DFT results

cuprite Cu2O(111) (9.8 Å thick film) was studied in PBEsol, where its ionization potential (IP) equals 4.89 eV. In experiments on it, the ionisation energy is 5.54 eV (cuprite, simple cubic, (111) face, 300 K, photoemission with 6 eV laser light).

Within PBE, TiHfSr2O6(100) (space group I4/m) (5.6 Å thick film) is found to have an ionization potential (IP) of 5.40 eV.

A two-dimensional (2D) nanosheet of Al4Te2SeS was studied in PBEsol, where its ionization potential (IP) equals 5.62 eV.

A two-dimensional (2D) nanosheet of Sb4Se3Te3 (space group Pm) (1-layer) was studied in PBE+D3(BJ) (remark: doubtful), where its ionization potential (IP) equals 5.43 eV.

Within PBE+D3(BJ), a two-dimensional (2D) nanosheet of Sb2S3 (space group Pnma) (2 layers thick) is found to have an ionization potential (IP) of 5.34 eV.

Within r²SCAN+D4, ZnCdSe2(11-20) (space group P3m1) (6.1 Å thick film) is found to have an ionization potential (IP) of 6.05 eV.

A two-dimensional (2D) nanosheet of 3R-MoSSe (1-layer) was studied in optB86b-vdW (remark: doubtful), where its ionization potential (IP) equals 6.16 eV.

Within PBE, GeSi2N4(010) (space group P21/m) (7.4 Å thick film) is found to have an ionization potential (IP) of 5.82 eV.

The (100) surface of Al4N3F3 (space group C2) (12.3 Å film) was studied in HSE06@PBE, where its ionization potential (IP) equals 5.69 eV.

AlSb(110) (13.1 Å thick film) was studied in PBE, where its ionization potential (IP) equals 4.83 eV. Experimentally, the (110) surface of AlSb (F-43m) has an ionisation energy of 5.22 eV ((110) face).

A sheet of Ga2TeS was studied in LDA, where its ionization potential (IP) equals 5.73 eV.

The (100) surface of rutile TiO2 (space group P42/mnm) (9.2 Å film) was studied in LDA, where its ionization potential (IP) equals 7.97 eV. Experimentally, TiO2 (P42/mnm) has an ionisation energy of 8 eV ((110) face).

Within PBE, ZrO2(100) (space group P42/nmc) (3.6 Å thick film) is found to have an ionization potential (IP) of 6.31 eV.

A sheet of rhombohedral SbI3 (space group R-3) (3 layers) was studied in LDA, where its ionization potential (IP) equals 6.16 eV.

A two-dimensional (2D) nanosheet of WSeTe (space group P63mc) (2 layers thick) was studied in PBE (remark: doubtful), where its ionization potential (IP) equals 3.97 eV.

A two-dimensional (2D) nanosheet of InBr3 (space group C2/m) (1-layer) was studied in HSE06@PBE (remark: doubtful: the k-points may have missed a band edge, or a crossing of bands), where its ionization potential (IP) equals 8.12 eV.